Computed values

| Formula | Symmetry | Case | Method | Calculated band gap [eV] | experimental value |
|---|---|---|---|---|---|
| tetragonal Ba2CaReS6 | I4/m, No. 87 | - | DFT-r2SCAN | 0.0 | - |
| Ca4SiBr4 | P-43m | - | DFT-HSE06 | 1.1 | - |
| monoclinic zinc metagermanate | C2/c, No. 15 | - | HSE06@PBE | 3.8 | - |
| (11-20)-oriented trigonal Ga3PAs2 surface | P3m1, No. 156 | d_slab = 7.9 Å | r2SCAN+D3(BJ) | 1.3 | - |
| (11-20)-oriented rhombohedral dibarium nitride surface | R-3m, No. 166 | d_slab = 7.8 Å | DFT-r2SCAN | 0.0 | bulk Ba2N (R-3m): band gap = 0 eV (metallic, no gap) |
| orthorhombic WMoS4 | Pmma, No. 51 | two-dimensional crystal, 2L | rev-vdW-DF2 | 1.3 | WMoS4 (alloy, P63/mmc): band gap = 2.2 eV (1 layer, 300 K, scanning tunnelling spectroscopy) |
| Sc4AlInN6 | Cmmm | (010) surface, 13.4 Å film | DFT-PBEsol | 0.4 | - |
| (11-20)-oriented rhombohedral In4GaP5 surface | R3m, No. 160 | d_slab = 8.3 Å | DFT-HSE06 | 2.0 | bulk Ga0.2In0.8P (alloy, F-43m): band gap = 1.54 eV (single crystal, 300 K, direct, absorption) |
| AgCu2Al3O6 | C2/m | (100) surface, 12.9 Å film | PBE+D3 | 0.4 | - |
| orthorhombic digold trioxide | Fdd2, No. 43 | - | DFT (LDA) | 0.8 | - |
| (11-20)-oriented rhombohedral Al2PAs surface | R3m, No. 160 | d_slab = 7.9 Å | HSEsol | 1.9 | - |
| orthorhombic SnSi3 | Cmcm, No. 63 | - | GLLB-SC | 0.5 | - |
| (0001)-oriented alpha-quartz silicon dioxide surface | - | d_slab = 9.1 Å | HSEsol | 5.3 | bulk SiO2 (α-quartz, P3121): band gap = 8.9 eV |
| rhombohedral SnGe3 | R3m, No. 160 | - | DFT (LDA) | 0.0 | - |
| monoclinic In3Al2GaZn3O12 | Cm, No. 8 | - | DFT-PBE | 1.5 | - |
| (010)-oriented monoclinic Si2GeN4 surface | P21/m, No. 11 | d_slab = 5.9 Å | HSE06@PBE | 3.0 | - |